DFT results

Formula, Space group, Case, Theory, Remark, Result, expt.
C6H2Br2N2O, P2_12_12_1, at 4 gigapascals, rVV10, -, computed band gap 1.51 eV, -
neptunium tribromide, P6_3/m, "biaxial ε_∥ = +2.4%, (0001) plane", r2SCAN-L, -, mean atomic volume 30.9 A^3/atom, unstrained NpBr3 (P63/m): volume 29.73 Å³/atom (diffraction)
Gd2CuO4, I4/mmm, -, HSE, -, magnetic moment per atom 1.99 μB/atom, -
In2Al2SbAs3, P3m1, -, r2SCANh, -, computed band gap 0.98 eV, -
Ni4Au2CuAgPb8, C2/m, -, LDA, -, electronic DOS in a window of about ±0.4 eV centered on the Fermi energy 0.566 states/eV per atom, -
BaAg2TlSe4 (barium silver thallium selenide), I-42m, -, LDA, -, ΔE_f -0.59 eV per atom, -
ScAl3C3 (scandium aluminum carbide), P6_3/mmc, -, r²SCAN, without LO-TO splitting, highest phonon wavenumber at q = 0 (without LO–TO splitting) 830 cm-1, -
Pb2ScBiO6 (lead scandium bismuth oxide), Fm-3m, in the unit cell of Ba2ScBiO6, LAK, -, electron band mass 0.48 m₀, -
Cu-Zn compound CuZn, Pmmn, -, HSE, doubtful: it relaxed to a cell whose proportions differ from the given one's by over 8%, mean atomic volume 13.1 A^3/atom, CuZn (Pm-3m): volume 12.77 Å³/atom (diffraction)
Pd5Co2Sn, I4/mmm, -, GGA-PBEsol, without LO-TO splitting, highest phonon wavenumber at q = 0 (without LO–TO splitting) 239 cm-1, -
dibarium trisilicate, P2_1, "biaxial ε_∥ = +1.5%, (001) plane", TASK, doubtful, m_h* (harmonic average over directions) 6.489 m₀, -
Ge2SSe, Pmn2_1, -, r2SCAN+rVV10, doubtful, electron band mass 0.31 m₀, -